Simulation summary

Ca6AuSiN2 (Fm-3m); GGA-PBEsol; computed band gap: 0.0 eV
fcc Ni; PET-OMat-S (machine-learned potential); bulk modulus: 207 GPa [experiment: bulk modulus = 190 GPa (fcc)]
ordered Cd0.2Hg0.2Zn0.6S (R3m, rhombohedral), -2.25% biaxial strain in the (11-20) plane, other dimensions held; GGA-PBEsol; hole mass (harmonic mean over directions): 0.417 m_e; energy relative to the unstrained cell: 12.26 meV/atom; mean in-plane stress, positive in tension: -3.999 GPa
AlP (Pa-3, cubic); MACE-MPA-0 (machine-learned potential); Vickers hardness (empirical estimate): 6.177 GPa; longitudinal speed of sound in a polycrystal: 7.433 km/s; transverse speed of sound in a polycrystal: 4.052 km/s; elastic Debye temperature: 501.5 K [experiment: AlP (F-43m): Debye temperature = 687 K (300 K); AlP (zincblende, F-43m): Knoop hardness = 500 kgf/mm², or 4.9 GPa]
chalcopyrite LiInTe2 (I-42d); GGA-PBE; hole mass (harmonic mean over directions): 0.360 m_e
ordered PbHg3Se0.5S0.5Te3 (R3m, rhombohedral); GGA-PBEsol; energy of formation: -0.1 eV per atom
Ga3Al2NSb4 (Imm2); GGA-PBE; volume: 25 Å³ per atom
Ba2TiPbO6 (Amm2, orthorhombic); MACE-MPA-0+D3(BJ) (machine-learned potential); volume: 15 Å³ per atom
Ta3VO10 (Amm2, orthorhombic), on the lattice of Ta3NbO10; r²SCAN (remark: doubtful); mean electron mass: 2.22 electron masses
SnC (R3m, rhombohedral), +1.5% biaxial strain in the (0001) plane, other dimensions held; PET-MAD-S 1.6+D3(BJ) (machine-learned potential); energy relative to the unstrained cell: 7.677 meV/atom; mean in-plane stress, positive in tension: 4.978 GPa
Rb2CrW5O18 (Cmmm, orthorhombic); PBE+U; largest spin moment on one atom: 2.110 μB
ordered Cd0.5Zn0.5Se (P-4m2, tetragonal); GGA-PBE (remark: doubtful); static permittivity: 12
Ni3AuIn2 (P-3m1, trigonal); GGA-PBE; density of states within about 0.2 eV of the Fermi level: 0.559 states/eV per atom; Drude plasma energy (mean over directions): 5.690 eV; Drude plasma energy (in the basal plane): 6.017 eV; Drude plasma energy (along c): 4.971 eV; resistivity times mean free path, ρλ (mean over directions): 9.058 10⁻¹⁶ Ω m²; resistivity times mean free path, ρλ (in the basal plane): 8.256 10⁻¹⁶ Ω m²
CaCoCO2 (P4/mmm); GGA-PBEsol; net moment: 0.1 μB per atom
KCoO2 (I-4, tetragonal), +1.5% biaxial strain in the (001) plane; PET-OMat-S (machine-learned potential); volume: 16 Å³ per atom [experiment: unstrained KCoO2 (P4/nmm): volume = 14.36 Å³/atom (diffraction)]
NiFe (P4/nmm, tetragonal), +2% biaxial strain in the (110) plane; GGA-PBEsol; density of states within about 0.2 eV of the Fermi level: 0.951 states/eV per atom; mean Fermi velocity: 2.981 10⁵ m/s; spin polarisation near the Fermi level: -43.54 %; largest spin moment on one atom: 2.523 μB [experiment: unstrained Fe0.5Ni0.5 (alloy, Fm-3m): ordered moment = 2.6 μB (for Fe, neutron diffraction and magnetometry)]